First-principles data

Task: estimate the PBE+D3(BJ) result for Cd3In (No. 71) (uniaxially strained by +0.8% along [100]) (remark: doubtful).
Answer: total energy per atom referenced to zero strain 0.540 meV atom⁻¹

Task: estimate the rev-vdW-DF2 result for ordered ReSe0.75Te1.25 (No. 6).
Answer: average distance from the Re site to its 6 nearest neighbors 2.670 Å

Q: What does GGA-PBE give for ordered RuGe0.75Si0.25 (No. 146) ((0001) biaxial strain, ε = -1.5%)?
A: The strain perpendicular to the (0001) plane is 0.942 %.

Task: estimate the PET-MAD-S 1.6 (machine-learned potential) result for Al3NPAs (Imm2).
Answer: shear modulus (VRH average) 60.04 GPa, Hill Young's modulus EH 150.4 GPa, Poisson's ratio from the Hill-averaged bulk and shear moduli 0.252, empirically estimated Vickers hardness 9.066 GPa, isotropic aggregate VP 7.482 km/s and speed of sound (shear waves, polycrystal) 4.306 km/s

Q: What does MEAM (force field) give for MnFeCo3Ni3 (R-3m) (-0.8% biaxial strain in the (0001) plane)?
A: The total energy per atom referenced to zero strain is 1.676 meV atom⁻¹ and the mean in-plane stress (negative in compression) is -3.023 GPa.

Task: estimate the GGA-PBE result for NaNbO3 (R3c) (+1.5% uniaxial strain along [0001]).
Answer: effective mass of electrons 1.01 m_0

Q: What does GGA-PBE give for Mg5ZnO6 (No. 65)?
A: The harmonic mean of the directional hole effective masses is 0.852 m_0, the shear modulus (VRH average) is 108.2 GPa, the Hill Young's modulus EH is 263.2 GPa, the Poisson's ratio from the Hill-averaged bulk and shear moduli is 0.216 and the isotropic aggregate VP is 8.599 km/s.

Q: What does GGA-PBEsol give for Sr2ZrTiO6 (No. 25) (remark: doubtful: it includes the strain energy of another functional's geometry)?
A: The ΔEf is -3.26 eV atom⁻¹.

Q: What does SevenNet-0 (machine-learned potential) give for face-centered cubic niobium metal?
A: The average volume per atom is 18.9 Å^3/atom.
Measurements on Nb (Im-3m) find a volume of 17.98 Å³/atom (diffraction).

Task: estimate the GGA-PBEsol result for TaAl (No. 123) (+2% strain along [001], no Poisson relaxation).
Answer: mean nearest-neighbour (NN) spacing 2.803 Å, shortest Ta–neighbor distance in the first coordination shell 2.803 Å and maximum distance from Ta to its first-shell neighbors 2.908 Å

Q: What does MACE-MPA-0 (machine-learned potential) give for alpha-cesium tin triiodide (uniaxially strained by +1.2% along [111])?
A: The total energy per atom referenced to zero strain is 0.259 meV atom⁻¹ and the σ_uniaxial (tensile > 0) is 0.140 GPa.

Task: estimate the PBE+D3 result for ordered CdS0.5Se0.5 (No. 160) ((0001) biaxial strain, ε = +1%) (remark: without LO-TO splitting).
Answer: highest optical phonon frequency at Γ 256 cm⁻¹